Computed values

Formula, Space group, System, lab value, Functional, Remark, Result
FeRuP₄, P2/m, "(001) plane strained biaxially by +2%, remaining dimensions unchanged", -, r²SCAN, -, calculated bandgap 0.41 eV
MoTi₃HfTe₁₀, P3m1, -, -, MS-B86bl, doubtful: it includes the strain energy of another functional's geometry, ΔEf -0.59 eV/atom
L12 PtFe₃, -, -, -, PET-OMat-S (machine-learned potential), -, relative total energy (P2/m phase taken as zero) -18.89 meV per atom
ZnO, P3m1, -, ZnO (P63mc): volume 11.80 Å³/atom (diffraction), SevenNet-0 (machine-learned potential), -, volume per atom 12.4 Å³ per atom